First-principles data

GGA-PBEsol gives NbMoN2 [Pmm2, #25] a B0 of 358 GPa. PET-OMat-S (machine-learned potential) predicts that TiFeO4 [C222, #21] (-1.5% uniaxial deformation along [110]) has an atomic volume of 11.6 Å³/atom. GGA-PBEsol predicts that Ba2PbO4 [Pbam, #55] has a lowest zone-center optical phonon frequency (negative if imaginary) of 58.41 cm^-1, a mean electronic dielectric constant ε∞ of 5.020 and a zero-frequency electronic refractive index (directional average) of 2.241. PBE+D3(BJ) predicts that TaMoS4 [Cm, #8] ((100) biaxial strain, ε = -0.75%) has an atomic volume of 17.6 Å³/atom. MACE-MPA-0+D3(BJ) (machine-learned potential) gives In2GaAlO6 [Cm, #8] (remark: without LO-TO splitting) a highest-frequency Γ mode without LO–TO splitting of 721 cm^-1. GGA-PBEsol predicts that Mg10CdPb [P-62m] has an average DOS within approximately ±0.4 eV of the Fermi level of 0.392 states/eV per atom. GGA-PBEsol gives high tridymite (SiO2) ((0001) biaxial strain, ε = +2%) an atomic volume of 17.6 Å³/atom. Measurements on unstrained SiO2 (P63/mmc) find a volume of 15.23 Å³/atom (diffraction). GGA-PBEsol predicts that Sn2SbAuTe5 [P3m1, #156] has an atomic volume of 28.7 Å³/atom. MACE-MPA-0+D3(BJ) (machine-learned potential) gives Zr2N2ClBr [Pmm2, #25] ((001) biaxial strain, ε = +0.8%) a strain energy of 1.492 meV atom⁻¹ and a mean in-plane stress σ∥ (positive = tensile) of 1.438 GPa. MS2 predicts that orthorhombic perovskite KNbO3 has a theoretical Eg (direct) of 2.819 eV. GGA-PBE gives Hf3Zr3Al6C10 [P-3m1, #164] (remark: doubtful: it includes the strain energy of another functional's geometry) a heat of formation of -0.62 eV per atom. GGA-PBE gives gamma-Ge3N4 (+1% uniaxial deformation along [110]) a density of 6.279 g/cm3, an average nearest-neighbor distance of 1.949 angstrom, a minimum distance from Ge to its nearest neighbors of 1.922 angstrom, a longest Ge–neighbour distance in the first coordination sphere of 2.021 angstrom and a strain averaged over the two transverse directions of -0.194 %. In experiments on unstrained Ge3N4 (γ, spinel, Fd-3m), the density is 6.57 g/cm³.